According to GGA-PBEsol, tetragonal ZrGa2In [P4/mmm] has an out-of-plane (c-axis) ρλ product of 10.77 10⁻¹⁶ Ω m².
According to GGA-PBEsol, monoclinic Al2Si2AsP [Cm] has a theoretical Vickers hardness (H_v, empirical model) of 7.128 GPa, a polycrystalline longitudinal sound velocity of 7.173 km s⁻¹, a transverse elastic wave velocity in the polycrystal of 4.090 km s⁻¹ and a Debye temperature Θ_D from the average sound velocity of 489.1 K.
At the LAK level, orthorhombic BaScMg [Imma] shows a DOS within ~0.2 eV of E_F of 1.193 states/eV per atom.
According to MS-PBEl, Zr5TiN6 [P-6m2] has a calculated E_g of 0.0 eV.
At the BLYP level, rhombohedral NaIrF6 [R-3] shows a calculated E_g of 0.0 eV.
According to r²SCAN, orthorhombic RuRh2Al4 [Cmmm] has a DOS within ~0.2 eV of E_F of 0.352 states/eV per atom.
At the HSE level, tetragonal Ga3PAs2 [I4/mmm] (remark: doubtful: it includes the strain energy of another functional's geometry) shows an E_f of 0.0 eV atom⁻¹.
At the WC level, trigonal Ru3ZrSi2 [P-3m1] (remark: doubtful: it includes the strain energy of another functional's geometry) shows an excess enthalpy over a mechanical mixture of Pm-3m RuSi and Pm-3m RuZr of -39.66 meV atom⁻¹.
According to PET-OMat-S (machine-learned potential), tetragonal InGeGaTe3 [I4mm] (+2% biaxial strain parallel to (100)) has a ΔE vs. the undeformed cell of 3.719 meV atom⁻¹ and an average in-plane stress (tensile positive) of 1.030 GPa.
At the GGA-PBEsol level, monoclinic LuGdO4 [Cm] shows a net spin moment of 1.2 μB per atom.
At the GGA-PBEsol level, tetragonal TiGe [P4/mmm] shows a lowest optical phonon frequency at Γ (imaginary shown as negative) of 153.1 cm⁻¹.
According to r²SCAN, trigonal CaMg2P2 [P-3m1] (uniaxial [0001] strain of -1.2%) (remark: without LO-TO splitting) has a maximum zone-center phonon frequency (no LO-TO splitting) of 329 cm⁻¹.
At the rev-vdW-DF2 level, orthorhombic FeVO4 [F222] (remark: doubtful: it includes the strain energy of another functional's geometry) shows an E_f of -1.9 eV atom⁻¹. Measurements on FeVO4 (P-1) find a formation enthalpy of -277.72 kcal/mol (298 K).
According to SCAN+rVV10, monoclinic Ca3Al2As4 [C2/c] has a calculated E_g (direct) of 1.381 eV.
According to r²SCAN, rhombohedral BaCaBiSbO6 [R3] has an a-axis lattice constant of 5.994 Å, a c lattice constant of 14.42 Å, a mass per unit volume of 6.708 g/cm³ and a mean NN distance of 2.134 Å.
At the GGA-PBEsol level, tetragonal SrPdAuSi2 [I-4m2] (uniaxial [110] strain of +2.4%) shows a mean atomic volume of 19 A^3/atom.
According to r²SCAN, cubic ordered ScAl0.5In0.5 [Fm-3m] has a DOS within ~0.2 eV of E_F of 0.464 states/eV per atom and an average Fermi velocity of 2.913 10⁵ m/s.
According to PET-MAD-S 1.6 (machine-learned potential), Ba3As2 [P-3m1] has a mean atomic volume of 38 A^3/atom.
At the HSE level, wurtzite-derived Zn2PN3 (uniaxial [100] strain of +2%) shows a calculated E_g of 4.1 eV. When unstrained Zn2PN3 (Cmc21) is measured, the band gap is 3.8 eV (powder, 295 K, diffuse reflectance).
At the GGA-PBEsol level, orthorhombic TaNb2Hg6In3 [Cmmm] (constrained to the TaNb2Au6In3 lattice) shows a lowest optical phonon frequency at Γ (imaginary shown as negative) of 63.49 cm⁻¹.
At the PET-OMat-S (machine-learned potential) level, cubic Rh3Ir [Pm-3m] (uniaxial [001] strain of +3%) shows a ΔE vs. the undeformed cell of 12.19 meV atom⁻¹ and a σ (uniaxial, tension positive) of 9.247 GPa.
According to HSE, hexagonal YZrCu2In2 [P-6m2] has an elastic modulus C33 of 100.9 GPa, an elastic modulus C44 of 49.43 GPa, a ν_H of 0.292, a polycrystalline longitudinal sound velocity of 4.389 km s⁻¹, a transverse elastic wave velocity in the polycrystal of 2.379 km s⁻¹ and a Debye temperature Θ_D from the average sound velocity of 288.4 K.
According to WC, rhombohedral Ca2Ni3As [R-3m] has a DOS within ~0.2 eV of E_F of 0.565 states/eV per atom.
At the r²SCAN level, monoclinic K2HfF4BrCl [Cm] (P = 6 GPa) shows a static relative permittivity of 7.
According to r²SCAN, cubic KSrIrH6 [F-43m] (remark: without LO-TO splitting) has a maximum zone-center phonon frequency (no LO-TO splitting) of 2039 cm⁻¹.
At the GGA-PBEsol level, cubic Sr3AlO [Pm-3m] (constrained to the Sr3InO lattice) (remark: without LO-TO splitting) shows a maximum zone-center phonon frequency (no LO-TO splitting) of 221 cm⁻¹.
According to r²SCAN, LaCuO2 [P63/mmc] (+1% biaxial strain in the (0001) plane, other dimensions held) has a mean NN distance of 1.972 Å, a smallest first-neighbour distance of oxygen of 1.809 Å and a longest O bond length in the first coordination shell of 1.809 Å.
According to r²SCAN, Cu2InGaSe4 [I-42m] has an E_f of -0.6 eV atom⁻¹.
According to PET-MAD-S 1.6+D3(BJ) (machine-learned potential), 1T-HfSe2 [P-3m1] (uniaxial [11-20] strain of -0.5%) has a mean phonon thermal conductivity κ_ph at a temperature of 300 K of 5.874 W m⁻¹ K⁻¹, a κ_ph(300 K) perpendicular to the c axis of 8.088 W m⁻¹ K⁻¹, a lattice thermal conductivity κ_L along c at room temperature of 1.447 W m⁻¹ K⁻¹ and a direction-averaged lattice contribution to the thermal conductivity at room temperature with every element isotopically pure of 5.924 W m⁻¹ K⁻¹.
At the r²SCAN level, AgAlSe2 [P3m1] (-1% biaxial strain in the (0001) plane) shows a calculated E_g (direct) of 1.528 eV. As measured, unstrained AgAlSe2 (chalcopyrite, I-42d) has a band gap of 2.55 eV.
According to PET-OMAD-S (machine-learned potential), LuCuSe2 [C2/m] (remark: without LO-TO splitting) has a maximum zone-center phonon frequency (no LO-TO splitting) of 204 cm⁻¹.
According to GGA-PBEsol, rhombohedral MnAgF6 [R-3] has a DOS within ~0.2 eV of E_F of 0.664 states/eV per atom and a spin polarization ratio near the Fermi energy of 99.44 %.